DFT results

Task: estimate the DFT (r2SCAN) result for orthorhombic Ga1 Lu1 O3 (Pnma, no. 62).
Answer: volume per atom 12 Å^3/atom

Q: What does r2SCAN+rVV10 give for LiLu2CuTe4 (P3m1)?
A: The volume per atom is 27 Å^3/atom.

Q: What does DFT (r2SCAN) give for orthorhombic C4 Fe1 Lu2 (Ibam, no. 72)?
A: The volume per atom is 12 Å^3/atom.

Task: estimate the hybrid DFT (HSE06) result for Cu2ZnSnS4 (I-4).
Answer: volume per atom 20 Å^3/atom
As measured, Cu2ZnSnS4 (I-4) has a volume of 20.02 Å³/atom (293 K, diffraction).

Q: What does r2SCAN+rVV10 give for cubic Cl4 Li1 Tl3 (I-43m, no. 217)?
A: The volume per atom is 27 Å^3/atom.

Q: What does DFT (r2SCAN) give for rhombohedral Cr2 Ti1 (R-3m, no. 166)?
A: The volume per atom is 13 Å^3/atom.
Experimentally, Cr2 Ti1 (P63/mmc) has a volume of 14.05 Å³/atom (diffraction).

Q: What does DFT (r2SCAN) give for tetragonal Lu1 Pt2 Zr2 (P42/mnm, no. 136)?
A: The volume per atom is 20 Å^3/atom.

Task: estimate the DFT (PBE) result for hexagonal Be2 Np1 Pd3 (P6/mmm, no. 191).
Answer: volume per atom 15 Å^3/atom

Task: estimate the r2SCAN+rVV10 result for rosiaite-type calcium metaantimonate.
Answer: volume per atom 13 Å^3/atom
In the lab, CaSb2O6 (P-31m) shows a volume of 13.27 Å³/atom (294 K, diffraction).

Task: estimate the DFT (r2SCAN) result for hexagonal magnesium sulfide (MgS) (P63/mmc, no. 194).
Answer: volume per atom 21 Å^3/atom
Experiment gives MgS (Fm-3m) a volume of 17.61 Å³/atom (diffraction).

Task: estimate the DFT (r2SCAN) result for orthorhombic B3 Ge1 Na1 (Pnnm, no. 58).
Answer: volume per atom 12 Å^3/atom

Q: What does DFT (r2SCAN) give for rhombohedral Al10 Co2 Ir7 (R-3m, no. 166)?
A: The volume per atom is 13 Å^3/atom.

Q: What does r2SCAN+rVV10 give for hexagonal Au1 Rb3 S1 (P63/mmc, no. 194)?
A: The volume per atom is 35 Å^3/atom.

Q: What does DFT (r2SCAN) give for monoclinic Cu2 Fe4 S7 (C2, no. 5)?
A: The volume per atom is 19 Å^3/atom.

Task: estimate the DFT (PBE) result for cubic Cs3 F6 Y1 (Fm-3m, no. 225).
Answer: volume per atom 26 Å^3/atom
In the lab, Cs3 F6 Y1 (I4/mmm) shows a volume of 23.21 Å³/atom (diffraction).

Q: What does DFT (r2SCAN) give for cubic Mn1 Rh1 Zn2 (Fm-3m, no. 225)?
A: The volume per atom is 14 Å^3/atom.

Q: What does r2SCAN+rVV10 give for monoclinic Co1 Fe1 H2 O4 (Pm, no. 6)?
A: The volume per atom is 8 Å^3/atom.

Task: estimate the DFT (r2SCAN) result for Tl4WO5 (Pc).
Answer: volume per atom 25 Å^3/atom

Task: estimate the DFT (r2SCAN) result for orthorhombic Pt1 Y1 Zn2 (Cmcm, no. 63).
Answer: volume per atom 18 Å^3/atom

Task: estimate the DFT (PBE) result for hexagonal B3 Ni7 (P63mc, no. 186).
Answer: volume per atom 9 Å^3/atom

Q: What does r2SCAN+rVV10 give for trigonal Cd3 Cl10 P12 Si13 (P-3, no. 147)?
A: The volume per atom is 22 Å^3/atom.

Task: estimate the DFT (r2SCAN) result for tetragonal Fe1 Ge1 Mn8 (P4/nmm, no. 129).
Answer: volume per atom 14 Å^3/atom

Q: What does r2SCAN+U give for monoclinic Co2 O6 Sr3 (C2/m, no. 12)?
A: The volume per atom is 14 Å^3/atom.

Q: What does hybrid DFT (HSE06) give for Rb2HgF4 (R3m)?
A: The volume per atom is 22 Å^3/atom.